Formula & Space group & System & Functional & Remark & Result & lab value \\
\hline
HfScN2 & P4/mmm & 1 + 1 superlattice & DFT-PBEsol & - & density of electronic states g(E) within roughly 0.4 eV on either side of the Fermi level 0.205 states/eV per atom & - \\
trigonal ordered Cd$_{0.5}$Zn$_{0.5}$Te & P3m1, trigonal & - & DFT-PBE & doubtful: it includes the strain energy of another functional's geometry & formation energy from the elements -0.43 eV/atom & - \\
BiSbSeTe2 & - & sheet, two layers, turned 180°, Te over Se & HSE06@PBE & - & calculated bandgap 0.67 eV & - \\
cubic Pd$_2$AgSn & Fm$\bar{3}$m, cubic & - & SevenNet-l3i5 (machine-learned potential) & - & formation energy from the elements -0.40 eV/atom & - \\
trigonal ZnHg$_2$STe$_2$ & P3m1, trigonal & - & DFT-HSE06 & - & calculated bandgap 0.00 eV & - \\
tin disulfide & - & isolated sheet, bilayer, 180° twist, S on top of S & DFT (LDA) & - & conduction band minimum below the vacuum level 5.65 eV & - \\
monoclinic InGa$_3$As$_2$SbP & Pm, monoclinic & (1+1) SL & PBE+D3(BJ) & - & calculated bandgap 0.00 eV & - \\
trigonal In$_6$N$_2$P$_2$SbAs & P3m1, trigonal & (1+1) SL & DFT-PBEsol & - & average volume per atom 24.0 Å3/atom & - \\
trigonal germanium diselenide & P$\bar{3}$m1, trigonal & - & optB86b-vdW & doubtful & density of electronic states g(E) within roughly 0.4 eV on either side of the Fermi level 0.314 states/eV per atom & - \\
alpha-germanium telluride & R3m, rhombohedral & - & DFT-PBEsol & - & unit-cell parameter a 4.162 Å; cell parameter along the c axis 10.47 Å; calculated density 6.348 g/cm3; nearest-neighbor distance averaged over all atoms 2.831 Å; average distance from Ge to its 6 nearest neighbors 2.977 Å & a = 4.162, c = 10.672 Å (polycrystal, 295 K, XRD), density 6.14 g/cm³ \\
rhombohedral ScInGaAlO$_6$ & R3, rhombohedral & (1+1) SL & SevenNet-0 (machine-learned potential) & - & bulk modulus 164 GPa & - \\
tetragonal Mo$_2$Co$_3$Pt$_3$ & P$\bar{4}$m2, tetragonal & - & SevenNet-l3i5 (machine-learned potential) & - & average volume per atom 13.8 Å3/atom & - \\
orthorhombic ordered Hf$_{0.25}$Zr$_{0.75}$N & Cmmm, orthorhombic & - & rSCAN & - & density of electronic states g(E) within roughly 0.4 eV on either side of the Fermi level 0.318 states/eV per atom & - \\
BaP2 & P6/mmm & - & SCAN & doubtful: it includes the strain energy of another functional's geometry & formation energy from the elements -0.71 eV/atom & - \\
half-Heusler LuPtBi & F$\bar{4}$3m, cubic & - & DFT (LDA) & - & density of electronic states g(E) within roughly 0.4 eV on either side of the Fermi level 0.112 states/eV per atom & - \\
rhombohedral Bi$_2$ScFeO$_6$ & R3, rhombohedral & (1+1) SL & SevenNet-l3i5 (machine-learned potential) & - & average volume per atom 13.4 Å3/atom & - \\